Relaxed structures from a DFT study of Br on F's site in CaF2 (Fm-3m)

They can include metastable forms and reference structures, such as a clean host or a free molecule. Learned potentials proposed many of the starting structures, and made any amorphous part.

A periodic cell (BrCa39F77, charge +1, atomic moments summing to 0.8 μB), relaxed in r2SCAN with forces of up to 0.10 eV/Å left:
117
Lattice="-8.1575 5.4383 8.1575 -8.1575 -8.1575 5.4383 8.1575 5.4383 8.1575" pbc="T T T"
F -1.38 -1.373 1.309
Ca -2.692 -0.002 2.73
F -3.974 -3.948 3.955
F -4.052 -1.32 4.07
F -1.317 -1.327 4.057
F -4.066 1.365 4.084
F -1.383 1.418 4.101
F 1.36 1.341 4.18
Ca -5.299 -5.186 5.187
Ca -2.661 -2.67 5.431
Ca -5.429 0.004 5.434
Ca 0.005 0.004 5.48
Ca -2.766 2.728 5.494
Ca 2.716 2.708 5.46
F -4.047 -4.069 6.73
F -9.281 -6.804 6.8
Br -6.729 -6.8 6.802
F -6.791 -3.981 6.785
F -4.061 -1.361 6.786
F -1.347 -1.352 6.803
F -6.787 -1.326 6.793
F -6.79 1.364 6.793
F -4.084 1.355 6.819
F -1.37 1.366 6.804
F 1.359 1.36 6.833
F -6.811 4.029 6.757
F -4.112 4.103 6.839
F -1.377 4.086 6.837
F 1.355 4.082 6.805
F 4.06 4.071 6.786
Ca -5.437 -2.696 8.143
Ca -8.133 -0.003 8.161
Ca -2.716 -0.007 8.162
Ca -5.437 2.686 8.178
Ca 0 2.721 8.161
Ca -2.731 5.42 8.159
Ca -8.288 -5.222 8.387
F -4.112 -4.111 9.479
F -6.79 -1.369 9.528
F -4.085 -1.367 9.506
F -1.369 -1.378 9.517
F -9.499 -1.338 9.521
F -6.786 1.319 9.532
F -1.349 1.341 9.518
F -9.506 1.374 9.503
F -4.06 1.353 9.532
F 1.365 1.367 9.513
F -6.796 3.972 9.531
F -1.36 4.068 9.53
F 1.358 4.1 9.498
F 4.098 4.101 9.494
F -9.598 -3.976 9.638
F -6.809 -4.037 9.566
F -4.05 4.062 9.594
Ca -2.763 -2.739 10.826
Ca -10.826 0.014 10.838
Ca 0.006 -0.016 10.843
Ca 2.727 2.79 10.809
Ca -8.15 -2.668 10.941
Ca -5.429 -0.009 10.888
Ca -8.148 2.685 10.882
Ca -2.664 2.658 10.893
Ca -0.003 5.429 10.869
Ca -5.303 5.184 11.132
F -4.065 -1.377 12.234
F -1.384 -1.428 12.223
F -12.207 -1.3 12.238
F -9.491 1.362 12.244
F 1.378 1.423 12.171
F -1.336 4.066 12.238
F 1.379 4.091 12.223
F -4.051 6.728 12.243
F -1.368 6.775 12.22
F 1.368 6.778 12.221
F -9.522 -1.349 12.259
F -6.79 -1.348 12.262
F -6.78 1.34 12.255
F -4.051 1.313 12.255
F -1.316 1.318 12.262
F -6.783 4.009 12.307
F -3.98 3.942 12.362
Ca 0.006 8.095 13.537
Ca -5.426 -2.71 13.588
Ca -8.159 0.001 13.614
Ca -2.692 -0.005 13.59
Ca 0.012 2.742 13.597
Ca -2.673 5.414 13.642
Ca -5.431 2.641 13.67
F -1.446 9.401 14.838
F -4.078 6.776 14.934
F -12.42 -1.363 14.958
F -9.603 -1.365 14.96
F -6.793 -1.364 14.96
F -3.984 -1.362 14.959
F -6.797 1.329 14.983
F -4.057 1.33 14.981
F -9.518 1.357 14.951
F -1.377 1.358 15.015
F -6.796 4.06 14.959
F -4.083 4.072 14.993
F -1.347 4.055 14.972
F -1.342 6.764 14.96
Ca -0.139 10.644 16.092
Ca -10.889 0.009 16.322
Ca -5.424 -0.017 16.329
Ca -8.157 2.706 16.316
Ca -2.751 2.751 16.337
Ca -5.45 5.431 16.317
Ca -2.754 8.113 16.297
F -9.533 1.342 17.643
F -6.8 4.066 17.644
F -4.085 6.795 17.647
F -6.802 1.345 17.672
F -4.095 1.36 17.694
F -4.075 4.091 17.7
Ca -5.443 2.722 19.017
F -6.795 4.089 20.293

A periodic cell (BrCa20F39, charge +3, atomic moments summing to 0.9 μB), relaxed in r2SCAN with forces of up to 0.19 eV/Å left:
60
Lattice="-2.7192 5.4383 8.1575 8.1575 5.4383 2.7192 -8.1575 5.4383 -2.7192" pbc="T T T"
F -4.304 6.787 -1.377
Ca -2.805 2.712 -0.151
Ca -2.831 8.079 0.019
Ca -5.37 5.328 0.056
Br 0.203 2.38 0.794
F 1.434 3.822 1.223
F -6.799 6.797 1.213
F -3.932 4.062 1.309
F 1.383 6.686 1.322
F -1.401 9.423 1.321
F 1.339 9.598 1.322
F -4.109 6.749 1.393
F -1.368 6.71 1.381
F -4.097 9.479 1.363
F -1.234 3.971 1.593
Ca -5.41 8.14 2.745
Ca 0.017 8.115 2.73
Ca -2.752 5.496 2.798
Ca 2.829 5.504 2.757
Ca -2.771 10.741 2.759
Ca -0.102 2.909 3.429
F 6.906 6.605 3.832
F 1.434 6.814 4.047
F 4.257 6.772 4.038
F -9.518 9.337 4.006
F 1.404 9.485 4.035
F -4.096 12.149 4.04
F -1.432 12.198 4.019
F 1.431 4.206 4.139
F -4.074 6.819 4.098
F -6.818 9.499 4.064
F -4.096 9.472 4.126
F -1.358 9.493 4.072
F -1.319 6.844 4.223
F -1.494 4.245 4.281
Ca 2.835 8.144 5.352
Ca -2.735 8.18 5.428
Ca -5.479 10.825 5.419
Ca 0.014 10.816 5.383
Ca -2.863 13.488 5.393
Ca 0.055 5.519 5.526
F 1.476 6.816 6.731
F 4.08 9.494 6.749
F 1.475 9.566 6.667
F -1.412 12.155 6.706
F 1.331 12.227 6.704
F -3.969 6.701 6.773
F -1.302 9.412 6.819
F -6.826 9.482 6.758
F -4.203 12.181 6.8
F -4.072 9.496 6.867
F -1.2 6.611 7.244
Ca -2.799 15.864 7.936
Ca 0.354 8.241 7.966
Ca 2.731 10.891 8.09
Ca -2.75 10.981 8.066
Ca 0 13.536 8.095
F 3.931 9.355 9.414
F 1.39 12.235 9.448
F 1.323 9.556 9.492

A periodic cell (BrCa39F77, charge +3, atomic moments summing to 0.9 μB), relaxed in r2SCAN:
117
Lattice="-8.1575 5.4383 8.1575 -8.1575 -8.1575 5.4383 8.1575 5.4383 8.1575" pbc="T T T"
F -1.402 -1.355 1.35
Ca -2.813 -0.091 2.801
F -3.949 -3.996 3.986
F 1.37 1.378 3.98
F -4.108 -1.389 4.117
F -1.35 -1.329 4.092
F -4.102 1.335 4.115
F -1.458 1.339 4.121
Ca -5.064 -5.37 5.232
Ca -2.66 -2.679 5.469
Ca 0.007 -0.054 5.51
Ca -5.444 -0.029 5.458
Ca 2.793 2.727 5.492
Ca -2.832 2.711 5.558
Br -7.946 -5.739 6.274
F -6.696 -4.318 6.642
F -6.79 3.941 6.726
F -4.091 -4.037 6.781
F -6.788 -1.53 6.804
F -1.339 -1.354 6.839
F -4.048 -1.336 6.825
F -6.799 1.276 6.805
F -4.11 1.345 6.846
F -1.358 1.374 6.799
F 1.359 1.372 6.751
F 1.357 4.091 6.781
F 4.085 4.083 6.821
F -4.109 4.086 6.859
F -1.359 4.091 6.864
Ca -5.331 -2.618 8.236
Ca -8.146 -0.008 8.161
Ca -2.7 0.017 8.183
Ca -5.426 2.697 8.187
Ca 0.003 2.733 8.161
Ca -2.708 5.42 8.184
Ca 2.719 5.431 8.164
Ca -8.283 -5.261 8.919
F -4.075 -4.081 9.511
F -1.354 -1.36 9.543
F -9.49 -1.322 9.512
F -6.774 -1.293 9.531
F 1.338 1.35 9.52
F -9.484 1.395 9.507
F -4.071 1.371 9.532
F -6.808 1.453 9.53
F -1.365 4.071 9.532
F 1.36 4.078 9.503
F 4.067 4.063 9.527
F -6.812 4.305 9.526
F -6.739 -3.933 9.578
F -4.048 -1.326 9.555
F -1.355 1.367 9.562
F -4.082 4.075 9.561
F -9.671 -3.904 9.778
Ca -10.794 0.032 10.829
Ca -0.039 0.021 10.849
Ca 2.714 2.724 10.835
Ca -0.005 5.446 10.834
Ca -2.723 -2.744 10.851
Ca -5.456 0.05 10.88
Ca -8.153 2.741 10.916
Ca -2.719 2.722 10.877
Ca -8.145 -2.572 11.005
Ca -5.341 5.351 10.994
F -12.14 -1.387 12.159
F -4.072 -1.37 12.217
F -1.279 -1.438 12.249
F -4.1 1.375 12.235
F -1.362 4.083 12.218
F 1.357 4.054 12.209
F 1.368 6.741 12.22
F -1.382 6.758 12.214
F -9.508 -1.304 12.284
F -6.762 -1.304 12.281
F -1.366 1.337 12.349
F 1.408 1.268 12.255
F -9.479 1.392 12.253
F -6.789 1.397 12.257
F -4.05 4.04 12.291
F -6.782 4.096 12.288
F -4.073 6.786 12.261
F -14.825 -1.506 12.661
Ca -2.878 0.006 13.5
Ca -0.017 2.841 13.493
Ca -0.003 8.037 13.519
Ca -8.144 0.04 13.636
Ca -2.718 5.418 13.623
Ca -5.446 2.719 13.652
F -1.262 -1.487 14.756
F -1.363 3.97 14.949
F -1.433 9.35 14.851
F -6.774 -1.359 14.958
F -3.97 -1.375 14.969
F -12.439 -1.346 14.956
F -9.578 -1.348 14.96
F -9.523 1.366 14.978
F -6.763 1.359 14.992
F -3.991 1.358 14.962
F -6.804 4.072 15.037
F -4.093 4.085 14.995
F -1.358 6.715 14.96
F -4.09 6.777 14.968
F -1.241 1.257 15.258
Ca -0.081 10.476 16.105
Ca -10.879 -0.004 16.332
Ca -5.431 -0.027 16.329
Ca -5.458 5.434 16.345
Ca -2.759 8.093 16.319
Ca -8.152 2.693 16.363
Ca -2.791 2.789 16.39
F -9.518 1.333 17.669
F -6.795 1.326 17.678
F -4.103 1.332 17.691
F -4.1 4.085 17.699
F -4.091 6.777 17.669
F -6.803 4.061 17.855
Ca -5.407 2.655 19.029

A periodic cell (BrCa39F77, charge +3, atomic moments summing to 0.9 μB), relaxed in r2SCAN:
117
Lattice="-8.1575 5.4383 8.1575 -8.1575 -8.1575 5.4383 8.1575 5.4383 8.1575" pbc="T T T"
F -1.401 -1.33 1.322
Ca -2.77 -0.065 2.783
F 1.347 1.361 3.789
F -3.984 -3.935 3.94
F -1.354 1.457 4.008
F -4.086 -1.36 4.087
F -1.344 -1.334 4.061
F -4.069 1.337 4.088
Ca -5.31 -5.083 5.183
Ca -2.655 -2.693 5.45
Ca -5.445 -0.028 5.437
Ca 2.767 2.751 5.443
Ca -0.046 -0.028 5.47
Ca -2.769 2.699 5.472
F 1.363 1.36 6.635
F -6.777 4.003 6.728
F -8.964 -6.801 6.793
Br -7.033 -6.803 6.797
F -4.02 -4.173 6.753
F -6.777 -4.038 6.785
F -6.801 -1.37 6.792
F -4.061 -1.403 6.789
F -1.345 -1.358 6.815
F -6.788 1.342 6.792
F -4.082 1.331 6.806
F -1.369 1.348 6.766
F -4.08 4.073 6.825
F -1.331 4.052 6.788
F 1.382 4.088 6.79
F 4.064 4.084 6.789
Ca 0.021 2.709 8.11
Ca -2.642 5.352 8.078
Ca -5.418 -2.675 8.155
Ca -8.146 -0.006 8.157
Ca -2.72 -0.006 8.156
Ca -5.416 2.659 8.157
Ca -8.329 -5.022 8.444
F 1.341 1.346 9.445
F -4.084 -4.086 9.487
F -6.786 -1.356 9.52
F -1.368 -1.359 9.546
F -9.507 -1.311 9.516
F -4.082 -1.344 9.508
F -1.347 1.347 9.497
F -9.522 1.399 9.51
F -6.798 1.357 9.523
F -4.06 1.391 9.523
F -6.778 4.026 9.521
F -1.333 4.054 9.483
F 1.355 4.091 9.472
F 4.083 4.088 9.499
F -6.778 -4.015 9.587
F -4.019 4.162 9.559
F -9.644 -3.893 9.675
Ca -2.769 -2.712 10.842
Ca -10.834 0.019 10.847
Ca -0.045 0.017 10.842
Ca 2.698 2.781 10.779
Ca -0.006 5.412 10.845
Ca -5.443 0.016 10.876
Ca -8.168 2.671 10.892
Ca -2.654 2.679 10.861
Ca -8.125 -2.624 10.956
Ca -5.313 5.072 11.128
F 1.34 1.393 12.134
F -4.081 6.718 12.117
F -4.069 -1.353 12.225
F -4.082 1.346 12.229
F -1.342 1.321 12.248
F -1.346 4.069 12.214
F 1.359 4.062 12.21
F 1.375 6.747 12.202
F -1.364 6.772 12.214
F -1.352 -1.469 12.303
F -9.517 -1.351 12.251
F -6.781 -1.322 12.269
F -9.502 1.356 12.256
F -6.798 1.363 12.258
F -6.819 4.033 12.337
F -12.233 -1.296 12.363
F -3.984 3.923 12.368
Ca -2.766 0.05 13.529
Ca 0.026 8.046 13.515
Ca -5.421 -2.705 13.585
Ca -8.165 0.01 13.625
Ca -0.011 2.754 13.576
Ca -2.678 5.408 13.626
Ca -5.454 2.645 13.687
F -1.485 9.318 14.797
F -4.093 6.783 14.89
F -13.279 -1.361 14.958
F -9.744 -1.369 14.954
F -6.803 -1.368 14.953
F -3.881 -1.366 14.955
F -6.799 1.333 14.997
F -4.069 1.337 14.971
F -1.399 1.319 14.994
F -9.492 1.37 14.984
F -1.364 4.026 14.958
F -6.814 4.08 15.021
F -4.107 4.088 14.997
F -1.351 6.735 14.958
Ca -0.172 10.453 16.028
Ca -5.42 -0.032 16.323
Ca -2.784 2.779 16.334
Ca -5.456 5.434 16.315
Ca -2.789 8.083 16.295
Ca -10.805 0.069 16.39
Ca -8.138 2.716 16.36
F -4.11 6.777 17.636
F -6.774 1.337 17.68
F -4.093 1.341 17.683
F -9.492 1.371 17.681
F -4.093 4.084 17.737
F -6.794 4.066 17.838
Ca -5.389 2.675 19.032
F -6.812 4.063 20.68

A periodic cell (BrCa20F39, charge +4), relaxed in HSE06 with forces of up to 0.21 eV/Å left:
60
Lattice="-2.7192 5.4383 8.1575 8.1575 5.4383 2.7192 -8.1575 5.4383 -2.7192" pbc="T T T"
Br -6.803 6.806 -1.357
F -4.918 6.806 -1.323
Ca -2.638 2.69 -0.126
Ca -0.082 5.496 0.01
Ca -2.799 8.129 0.125
Ca -5.255 4.933 0.209
F -6.837 6.787 0.528
F -0.532 1.365 1.324
F -1.419 4.099 1.331
F -4.228 6.658 1.309
F 1.36 4.137 1.359
F 4.138 4.098 1.387
F 1.36 6.798 1.359
F -4.117 9.482 1.383
F -1.428 9.519 1.355
F 1.361 9.461 1.359
F -3.949 3.853 1.466
F -1.417 6.822 1.504
Ca 2.803 5.495 2.708
Ca -2.794 5.49 2.774
Ca 0.011 8.1 2.801
Ca -5.402 8.225 2.754
Ca -2.753 10.81 2.754
Ca -0.209 3.225 2.901
F -1.31 12.376 3.93
F 4.401 6.711 3.974
F -9.489 9.498 4.019
F -1.383 9.553 4.039
F 1.356 4.076 4.148
F 1.506 6.774 4.136
F -4.078 6.86 4.078
F -4.078 9.517 4.077
F 1.333 9.496 4.137
F -6.773 9.552 4.116
F -4.079 12.174 4.077
F -1.467 4.305 4.207
F -1.254 6.887 4.401
Ca -2.755 8.226 5.402
Ca -5.402 10.809 5.401
Ca -0.125 10.905 5.358
Ca -2.775 13.543 5.362
Ca 0.126 5.467 5.518
Ca 2.775 8.106 5.513
F 1.257 12.323 6.476
F -1.355 9.515 6.727
F 1.466 9.741 6.668
F -1.504 12.213 6.74
F -3.929 6.658 6.845
F -6.727 9.52 6.801
F -4.039 9.482 6.773
F 4.079 9.517 6.797
F 1.31 6.936 6.948
F -4.4 12.149 6.901
F -1.326 6.792 7.634
Ca -2.902 15.81 7.947
Ca 0.208 8.662 7.976
Ca 2.793 10.929 8.099
Ca -0.01 13.538 8.074
F 3.949 9.291 9.408
F 1.418 12.26 9.371

A periodic cell (BrCa20F39, charge +3, net moment 1 μB), relaxed in HSE06 with forces of up to 0.19 eV/Å left:
60
Lattice="-2.7192 5.4383 8.1575 8.1575 5.4383 2.7192 -8.1575 5.4383 -2.7192" pbc="T T T"
Br -6.76 6.838 -1.357
F -4.032 4.132 -1.31
F -4.865 6.832 -1.316
Ca -2.671 2.726 -0.084
Ca -0.063 5.497 0.011
Ca -2.771 8.164 0.093
Ca -5.304 5.039 0.266
F -6.821 6.819 1.031
F -0.496 1.396 1.325
F -4.125 6.689 1.318
F -1.415 9.576 1.323
F -1.388 4.08 1.383
F 1.357 4.172 1.362
F -1.389 6.838 1.447
F 1.358 6.809 1.364
F -4.12 9.477 1.372
F 1.355 9.471 1.367
F -3.965 3.903 1.472
Ca 2.779 5.496 2.718
Ca -5.434 8.182 2.726
Ca -2.739 5.496 2.789
Ca 0.013 8.12 2.77
Ca -2.766 10.784 2.771
Ca -0.141 3.158 2.962
F -1.382 12.357 3.922
F 4.373 6.73 4.023
F -9.494 9.46 4.03
F -1.367 9.547 4.045
F -4.079 6.836 4.087
F 1.48 6.796 4.142
F -6.796 9.55 4.124
F -4.083 9.475 4.086
F 1.332 9.456 4.139
F -4.081 12.156 4.086
F 1.368 4.158 4.175
F -1.448 4.266 4.226
F -1.295 6.86 4.261
Ca -0.075 10.959 5.327
Ca -2.727 8.184 5.444
Ca -5.401 10.789 5.402
Ca -2.79 13.543 5.385
Ca 2.79 8.102 5.503
Ca 0.073 5.516 5.554
F 1.291 12.302 6.628
F -1.369 9.6 6.708
F 1.454 9.714 6.655
F -1.481 12.236 6.742
F -4.043 9.481 6.796
F 4.079 9.518 6.805
F -4.034 6.693 6.86
F -4.37 12.171 6.864
F 1.376 6.923 6.956
F -1.335 6.82 7.138
Ca 0.146 8.61 7.916
Ca -2.852 15.921 7.913
Ca 2.741 10.937 8.103
Ca -0.018 13.558 8.117
F 3.966 9.346 9.421
F 1.386 12.278 9.44
F 1.386 9.525 9.502

A periodic cell (BrCa20F39, charge +2), relaxed in HSE06 with forces of up to 0.25 eV/Å left:
60
Lattice="-2.7192 5.4383 8.1575 8.1575 5.4383 2.7192 -8.1575 5.4383 -2.7192" pbc="T T T"
Br -6.604 6.824 -1.365
F -4.056 4.14 -1.271
F -4.661 6.825 -1.314
Ca -2.687 2.741 -0.056
Ca -0.054 5.483 0.013
Ca -2.765 8.177 0.06
Ca -5.336 5.112 0.331
F -0.388 1.402 1.327
F 1.351 4.184 1.35
F -4.084 6.71 1.349
F -1.41 9.614 1.297
F -1.367 4.042 1.409
F -6.825 6.831 1.424
F -1.383 6.84 1.37
F 1.352 6.804 1.362
F 4.087 6.839 1.363
F -4.119 9.466 1.37
F 1.34 9.463 1.374
F -3.975 3.925 1.482
Ca 2.762 5.479 2.711
Ca 0.011 8.136 2.725
Ca -2.704 5.473 2.777
Ca -5.466 8.146 2.758
Ca -2.767 10.765 2.781
Ca -0.064 3.046 2.98
F -1.409 12.317 3.929
F -9.488 9.455 4.033
F 4.368 6.734 4.065
F -4.076 6.801 4.099
F -1.311 6.832 4.074
F 1.482 6.803 4.122
F 1.323 9.437 4.142
F -4.098 9.47 4.095
F -1.359 9.535 4.05
F -6.816 9.552 4.128
F -4.089 12.15 4.094
F -1.416 4.205 4.203
F 1.39 4.171 4.164
Ca -2.708 8.15 5.424
Ca -5.432 10.793 5.416
Ca -0.056 10.976 5.372
Ca -2.786 13.544 5.4
Ca 0.041 5.528 5.501
Ca 2.793 8.092 5.492
F -1.362 6.845 6.74
F -1.394 9.627 6.71
F 1.457 9.685 6.656
F -4.059 9.483 6.798
F 4.085 9.505 6.815
F -4.338 12.19 6.826
F -1.473 12.251 6.755
F 1.306 12.284 6.819
F -4.087 6.723 6.878
F 1.386 6.897 6.913
Ca 0.105 8.543 7.852
Ca -2.785 16.032 7.899
Ca 2.719 10.927 8.132
Ca -0.025 13.578 8.169
F 4.002 9.393 9.442
F 1.366 9.511 9.466

A periodic cell (BrCa20F39, charge +1, net moment 1 μB), relaxed in HSE06 with forces of up to 0.11 eV/Å left:
60
Lattice="-2.7192 5.4383 8.1575 8.1575 5.4383 2.7192 -8.1575 5.4383 -2.7192" pbc="T T T"
Br -6.783 6.805 -1.355
F -4.021 4.061 -1.283
F -4.318 6.788 -1.341
Ca -2.618 2.682 0
Ca -0.012 5.465 0.016
Ca -2.805 8.12 0.015
Ca -5.288 5.186 0.226
F -1.403 9.501 1.297
F -1.347 4.102 1.427
F 1.366 4.188 1.367
F -4.087 6.73 1.387
F -1.378 6.814 1.355
F 1.367 6.802 1.367
F 4.112 6.812 1.379
F 1.367 9.429 1.366
F -4.101 9.485 1.355
F -3.959 3.965 1.451
F -6.805 6.854 1.463
Ca 2.746 5.464 2.717
Ca 0.015 8.149 2.712
Ca -2.699 10.839 2.724
Ca -2.706 5.488 2.774
Ca -5.449 8.182 2.753
Ca -0.105 2.983 2.955
F -1.33 9.559 4.045
F -1.391 12.315 4.049
F -4.071 6.83 4.086
F -1.324 6.842 4.057
F 1.425 6.815 4.101
F 4.216 6.758 4.077
F 7.06 6.792 4.074
F -9.527 9.479 4.063
F -4.071 9.524 4.085
F 1.385 9.479 4.108
F -6.813 9.559 4.127
F -4.072 12.19 4.086
F -1.425 4.195 4.204
F 1.354 4.163 4.15
Ca -2.694 8.182 5.418
Ca -5.444 10.839 5.449
Ca -0.01 10.958 5.391
Ca -2.778 13.546 5.436
Ca 0.024 5.521 5.5
Ca 2.793 8.108 5.455
F -1.341 6.853 6.708
F -1.341 9.601 6.741
F 1.439 9.634 6.686
F -4.057 6.73 6.786
F 1.404 6.878 6.842
F -4.041 9.485 6.816
F 4.086 9.518 6.806
F -4.199 12.198 6.815
F -1.409 12.254 6.79
F 1.339 12.281 6.834
Ca 0.12 8.423 7.934
Ca -2.851 16.067 7.949
Ca 2.72 10.925 8.117
Ca 0.001 13.587 8.179
F 3.975 9.406 9.442
F 1.362 9.538 9.464

A periodic cell (BrCa20F39), relaxed in HSE06 with forces of up to 0.12 eV/Å left:
60
Lattice="-2.7192 5.4383 8.1575 8.1575 5.4383 2.7192 -8.1575 5.4383 -2.7192" pbc="T T T"
F -4.025 4.033 -1.319
Br -6.785 6.805 -1.348
Ca -2.668 2.67 0.006
Ca 0.02 5.451 0.013
Ca -2.754 8.11 0.006
Ca -5.257 5.261 0.144
F -1.365 6.793 1.349
F -1.398 9.473 1.332
F -3.972 3.991 1.435
F -1.354 4.101 1.406
F 1.368 4.211 1.366
F -4.079 6.757 1.405
F 1.366 6.804 1.367
F 4.098 6.792 1.384
F 1.368 9.399 1.366
F -4.102 9.486 1.35
F -6.811 6.864 1.508
Ca 2.714 5.454 2.721
Ca -5.45 8.185 2.749
Ca 0.014 8.16 2.712
Ca -2.733 10.865 2.707
Ca -2.706 5.479 2.761
Ca -0.133 2.914 2.9
F -1.354 6.843 4.034
F 1.334 4.141 4.13
F -4.071 6.827 4.085
F 1.349 6.822 4.098
F 4.035 6.769 4.089
F 6.666 6.753 4.072
F -9.547 9.511 4.085
F -4.072 9.526 4.087
F 1.407 9.514 4.087
F -6.806 9.563 4.117
F -1.336 9.562 4.056
F -4.072 12.223 4.086
F -1.391 12.291 4.079
F -1.422 4.181 4.185
Ca 2.759 8.132 5.441
Ca -2.693 8.184 5.424
Ca 0.007 10.94 5.404
Ca 0.008 5.501 5.487
Ca -5.409 10.866 5.466
Ca -2.744 13.572 5.451
F -1.335 6.859 6.665
F 1.437 9.619 6.706
F -4.065 6.757 6.768
F 1.404 6.853 6.812
F -4.041 9.487 6.821
F 4.085 9.524 6.804
F -1.318 9.577 6.76
F -6.648 12.191 6.821
F -4.018 12.206 6.802
F -1.334 12.257 6.794
F 1.37 12.28 6.857
Ca 0.148 8.351 7.993
Ca -2.886 16.136 8.021
Ca 2.723 10.918 8.132
Ca 0.001 13.597 8.178
F 3.986 9.429 9.453
F 1.368 9.54 9.485

A periodic cell (BrCa20F39, charge -1, net moment 1 μB), relaxed in HSE06 with forces of up to 0.21 eV/Å left:
60
Lattice="-2.7192 5.4383 8.1575 8.1575 5.4383 2.7192 -8.1575 5.4383 -2.7192" pbc="T T T"
Br -6.813 6.631 -1.531
F -3.942 6.732 -1.294
Ca -2.706 2.581 -0.026
Ca -0.012 5.438 0.011
Ca -2.787 8.159 0.001
Ca -5.274 5.253 0.122
F -1.396 6.772 1.314
F -3.987 3.968 1.401
F -1.361 4.107 1.382
F 1.348 4.122 1.361
F -4.098 6.733 1.404
F 1.333 6.721 1.366
F -6.795 6.838 1.41
F -4.175 9.407 1.397
F -1.341 9.358 1.443
F 1.478 9.282 1.526
Ca 7.631 5.255 2.591
Ca -2.758 10.855 2.613
Ca -2.725 5.445 2.726
Ca 2.783 5.418 2.697
Ca -5.484 8.149 2.748
Ca 0.033 8.091 2.747
Ca -0.079 2.857 2.814
F -1.392 6.791 3.979
F -1.338 9.558 4.048
F -1.39 4.125 4.15
F 1.324 4.12 4.115
F -4.103 6.819 4.059
F 1.336 6.79 4.124
F 3.962 6.799 4.112
F -4.104 9.537 4.058
F 1.396 9.511 4.139
F -9.65 9.609 4.122
F -6.848 9.55 4.099
F -4.048 12.217 4.064
F -1.356 12.264 4.086
F 6.7 6.897 4.204
Ca -2.698 8.229 5.353
Ca 0.008 10.946 5.386
Ca -2.722 13.552 5.408
Ca -0.018 5.48 5.479
Ca 2.744 8.141 5.466
Ca -5.411 10.869 5.47
F -1.184 7.063 6.503
F -3.977 6.852 6.652
F 1.427 9.626 6.719
F -1.344 9.671 6.748
F 1.438 6.832 6.839
F -6.717 9.478 6.811
F -4.047 9.478 6.803
F 4.087 9.532 6.768
F -4.014 12.171 6.774
F -1.341 12.314 6.787
F 1.337 12.272 6.812
Ca 0.084 8.345 7.933
Ca 2.688 10.912 8.197
Ca -0.053 13.636 8.155
F 3.964 9.299 9.328
F 1.279 9.469 9.422
F 1.274 12.293 9.44

A periodic cell (BrCa20F39, charge -2), relaxed in HSE06:
60
Lattice="-2.7192 5.4383 8.1575 8.1575 5.4383 2.7192 -8.1575 5.4383 -2.7192" pbc="T T T"
Br -6.829 6.551 -1.589
F -3.921 6.708 -1.244
Ca -2.739 2.489 -0.036
Ca -0.028 5.44 0.022
Ca -2.795 8.236 0.006
Ca -5.231 5.247 0.124
F 1.352 4.081 1.335
F -1.413 6.787 1.304
F -3.976 3.964 1.408
F -1.34 4.144 1.402
F -4.107 6.721 1.43
F 1.308 6.685 1.382
F -6.786 6.842 1.384
F -4.225 9.344 1.45
F -1.254 9.339 1.464
F 1.572 9.223 1.613
Ca -2.767 10.857 2.497
Ca 7.511 5.284 2.581
Ca -2.73 5.444 2.719
Ca 2.91 5.403 2.687
Ca -0.044 2.864 2.796
Ca -5.502 8.127 2.773
Ca 0.059 8.071 2.761
F -1.403 6.785 3.958
F -1.324 9.559 4.039
F -1.379 4.122 4.142
F 1.321 4.127 4.119
F -4.113 6.822 4.064
F -4.114 9.547 4.06
F -9.643 9.612 4.111
F -6.853 9.557 4.098
F -4.044 12.225 4.063
F -1.324 12.276 4.101
F 1.312 6.811 4.175
F 3.89 6.848 4.159
F 1.408 9.537 4.171
F 6.72 6.982 4.26
Ca -2.7 8.255 5.322
Ca 0.008 10.951 5.377
Ca -2.709 13.54 5.387
Ca -0.017 5.477 5.472
Ca 2.729 8.169 5.504
Ca -5.395 10.877 5.488
F -1.158 7.1 6.444
F -3.929 6.893 6.612
F 1.4 9.63 6.74
F -1.361 9.694 6.733
F -6.687 9.478 6.794
F -4.036 9.479 6.806
F 4.09 9.54 6.766
F -3.99 12.159 6.761
F -1.345 12.321 6.794
F 1.311 12.274 6.794
F 1.438 6.834 6.878
Ca 0.027 8.336 7.909
Ca -0.08 13.664 8.137
Ca 2.663 10.905 8.289
F 3.996 9.263 9.295
F 1.235 9.385 9.373
F 1.196 12.336 9.373

A periodic cell (BrCa20F39, charge +4), relaxed in DD-RSH-CAM:
60
Lattice="-2.7192 5.4383 8.1575 8.1575 5.4383 2.7192 -8.1575 5.4383 -2.7192" pbc="T T T"
Br -6.803 6.799 -1.357
F -4.963 6.807 -1.322
Ca -2.656 2.697 -0.132
Ca -0.082 5.5 0.014
Ca -2.781 8.135 0.131
Ca -5.262 4.932 0.201
F -6.838 6.786 0.484
F -0.488 1.367 1.324
F -1.418 4.093 1.331
F -4.225 6.654 1.305
F 1.36 4.144 1.359
F 4.138 4.093 1.387
F 1.36 6.798 1.359
F -4.118 9.472 1.383
F -1.431 9.529 1.352
F 1.361 9.452 1.359
F -3.964 3.853 1.462
F -1.422 6.821 1.513
Ca 2.803 5.5 2.704
Ca -2.797 5.482 2.768
Ca 0.015 8.095 2.802
Ca -5.399 8.235 2.77
Ca -2.77 10.799 2.757
Ca -0.203 3.226 2.896
F -1.308 12.381 3.933
F 4.41 6.698 3.964
F -9.488 9.504 4.019
F -1.383 9.563 4.038
F 1.514 6.774 4.141
F -4.078 6.853 4.077
F -4.078 9.517 4.078
F 1.332 9.502 4.137
F -6.773 9.562 4.118
F -4.079 12.181 4.078
F 1.353 4.065 4.15
F -1.464 4.305 4.193
F -1.245 6.898 4.41
Ca -2.758 8.236 5.386
Ca -5.386 10.798 5.398
Ca -0.131 10.9 5.376
Ca -2.77 13.552 5.36
Ca 0.133 5.461 5.5
Ca 2.77 8.113 5.516
F 1.248 12.335 6.468
F -1.352 9.505 6.725
F 1.463 9.742 6.682
F -1.513 12.213 6.735
F -3.932 6.654 6.849
F -6.725 9.531 6.804
F -4.038 9.472 6.773
F 4.079 9.517 6.797
F 1.306 6.941 6.944
F -4.409 12.137 6.91
F -1.325 6.792 7.679
Ca 0.202 8.663 7.98
Ca -2.896 15.81 7.954
Ca 2.797 10.921 8.106
Ca -0.014 13.534 8.073
F 3.964 9.292 9.413
F 1.422 12.26 9.363
